[MACE-MPA-0+D3(BJ) (machine-learned potential)] InSiS3 (C2/m): atomic volume = 22 Å³ per atom
[BEEF-vdW] N (P-1): atomic volume = 22 Å³ per atom
[PBEsol] NiCuAl (Cmcm, #63), +2.4% biaxial strain in the (010) plane: atomic volume = 12 Å³ per atom
[LDA] PbSn2Te3 (Immm): atomic volume = 31 Å³ per atom
[PET-OMat-S (machine-learned potential)] Ba2Sb (I4/mmm, #139), -1% uniaxial strain along [110]: atomic volume = 44 Å³ per atom
[HSE06] LaYBi2 (R-3m, #166), +0.5% biaxial strain in the (10-10) plane: atomic volume = 34 Å³ per atom
[vdW-DF-cx] Sc2In2AlN5 (R3m): atomic volume = 11 Å³ per atom
[BLYP] CsCaAs (P4/nmm, #129): atomic volume = 40 Å³ per atom
[PBEsol] BaHgBiH (P4/nmm, #129): atomic volume = 25 Å³ per atom
[PET-MAD-S 1.6 (machine-learned potential)] BaMg2Sb2 (I4/mmm, #139): atomic volume = 31 Å³ per atom [measured: BaMg2Sb2 (P-3m1): volume = 31.92 Å³/atom (diffraction)]
[HSE06] MoAl3 (Fmmm, #69): atomic volume = 15 Å³ per atom [measured: MoAl3 (Cm): volume = 15.11 Å³/atom (diffraction)]
[r2SCAN] Ca3Sc2Os (P4/mmm, #123): atomic volume = 29 Å³ per atom
[rSCAN] VIrGe (F-43m, #216): atomic volume = 16 Å³ per atom
[PET-OMat-S (machine-learned potential)] Zn2SnPbSb4 (I-4), at 1.5 GPa: atomic volume = 32 Å³ per atom
[WC] BaRuAs (P4/nmm), -2% biaxial strain in the (001) plane (remark: doubtful: it relaxed to a cell whose proportions differ from the given one's by over 8%): atomic volume = 26 Å³ per atom
[r2SCAN] RbYIn2F6 (R3), at 1.5 GPa: atomic volume = 19 Å³ per atom
[PBEsol] In4NP3 (Cm, #8): atomic volume = 23 Å³ per atom
[LDA] HgTe (mercuric telluride) (F-43m, #216), -1.5% biaxial strain in the (001) plane: atomic volume = 33 Å³ per atom [measured: unstrained HgTe (F-43m): volume = 34.01 Å³/atom (diffraction)]
[GAM] CuAl7 (Pmmm): atomic volume = 15 Å³ per atom
[SG4] Ca2MgCdO4 (Cmmm, #65): atomic volume = 12 Å³ per atom
[BLYP+D3(BJ)] Al2O3 (aluminium oxide) (R3m, #160), -1.5% biaxial strain in the (0001) plane: atomic volume = 9 Å³ per atom [measured: unstrained Al2O3 (R-3c): volume = 8.49 Å³/atom (diffraction)]
[r2SCAN] Ag2SrSnCl6 (R3, #146): atomic volume = 28 Å³ per atom
[r2SCAN] KNaZnTe2 (I-4m2): atomic volume = 31 Å³ per atom
[PBEsol+D3] In2Ga2AsP2Sb (P2, #3), at 1.5 GPa: atomic volume = 25 Å³ per atom